DFT results

At the band alignment in G0W0 (on r2SCAN's bands) level, the (010) facet of CdBe$_{2}$Te$_{3}$ (space group Fdd2, orthorhombic) shows an ionisation energy by G0W0 of 6.27 eV and an electron affinity by G0W0 at the most stable face of 3.17 eV.

At the r²SCAN level, the (101) facet of PtS-type PtO shows a work function of 5.6 eV.

At the r²SCAN level, VNi$_{5}$Cu$_{2}$ (space group I4/mmm, tetragonal) shows a shear modulus of 90 GPa and a Young's modulus of 237 GPa.

According to HSE06, CuHg$_{2}$AlSe$_{4}$ (space group I$\bar{4}$, tetragonal) has a calculated band gap of 0.8 eV.

In the lab, NbC (Fm-3m) shows a bulk modulus of 281 GPa (powder, synchrotron X-ray diffraction in a diamond anvil cell to 38 GPa). According to r2SCAN, Reuss's bound at 300 K, rock-salt NbC has a Reuss bulk modulus at 300 K by r2SCAN of 300.8 GPa.

At the r2SCAN+rVV10 level, Ag$_{16}$AuSn$_{7}$Se$_{16}$S$_{8}$ (space group Pm, monoclinic) shows a volume of 25 Å³ per atom.

According to HSE06, LiSrP (space group P6$_{3}$/mmc, hexagonal) has a calculated band gap of 2.1 eV.

According to r²SCAN, ordered ScSe$_{0.5}$S$_{0.5}$ (space group R3m, rhombohedral) has a volume of 19 Å³ per atom.

At the G0W0 with spin-orbit coupling level, monoclinic InVO$_{4}$ (space group C2/m, monoclinic) shows a calculated band gap of 5.2 eV.

At the r2SCAN+rVV10 level, the (110) surface of half-Heusler LiMgP (space group F-43m) shows a surface energy of 0.9 J/m².

At the r2SCAN+U level, Cu$_{4}$Mo$_{5}$O$_{17}$ (space group P$\bar{1}$, triclinic) shows a shear modulus of 29 GPa and a Young's modulus of 78 GPa.

At the r²SCAN level, Sc3NiSi2 (space group Pnma) shows an elongation of the equilibrium shape of 1.1, a flatness of the equilibrium shape of 1.15, a share of the equilibrium shape on its main form of face of 35 %, a mean surface energy of the equilibrium shape of 1.47 J/m², a formation energy of a 5 nm particle of -0.586 eV per atom and a sphericity of the equilibrium shape of 0.93.

At the r²SCAN level, BiCd2VO6 (space group Cmc21) shows an energy to give off O2 of 4.81 eV per molecule and a mass that the first step gives off as O2 of 4.1 %.

According to r²SCAN, a neutral O-site vacancy (V$_\text{O}$) in ThNb$_{2}$O$_{7}$ (space group C2/m, monoclinic) has a change of the net moment by a vacancy of 0.00 μB.

At the r2SCAN+rVV10 level, Pb$_{27}$TiSn$_{8}$Te$_{36}$ (space group Pmm2, orthorhombic) shows a density of 7.70 g/cm³, an energy above competing phases of 20 meV/atom and a cohesive energy of 3.31 eV/atom.

At the r²SCAN level, PdBe3Cd4Sn8P16 (space group I-4) shows a volume of 23 Å³ per atom.

According to r²SCAN, the (130) surface of LaMg2Ni (space group Cmcm) (no spin) has a surface energy of 0.9 J/m².

According to r²SCAN, the (0001) facet of MgCu$_{5}$ (space group R32, rhombohedral) has a surface energy of 1.3 J/m².

According to the study of a defect (r2SCAN, against HSE06's band edges, with one trapped carrier's self-interaction removed), interstitial Mg in LuTa3O9 (space group P21/m) has a defect's formation energy in mid-gap, under the growth that favours it of -2.78 eV and an interstitial's formation energy in mid-gap, from its element of -5.07 eV.

According to a search for hops corrected in HSE06 (with a learned potential, which alone relaxed some or all structures), rock-salt ZnO (space group Fm-3m) has a migration barrier for interstitial H along the easiest path, by HSE06 of 0.338 eV.

According to LDA, the (110) surface of Mg3Rh3Ga (space group Cmmm) (another cut) has a surface energy of 1.6 J/m².

At the r2SCAN+rVV10 level, Ra$_{3}$Y$_{4}$O$_{9}$ (space group R$\bar{3}$, rhombohedral) shows a formation energy of -3.5 eV per atom.

According to r2SCAN+rVV10, the (001) facet of TbAgTe$_{2}$ (space group P$\bar{4}$2$_{1}$m, tetragonal) (remark: 4f levels left out) has a semilocal electron affinity of 3.95 eV and a semilocal ionisation energy of 5.07 eV.

At the HSE06 level, Ca$_{3}$PbSe$_{4}$ (space group Pmmm, orthorhombic) shows a calculated least direct gap of 2.57 eV and a calculated band gap with spin-orbit coupling of 1.87 eV.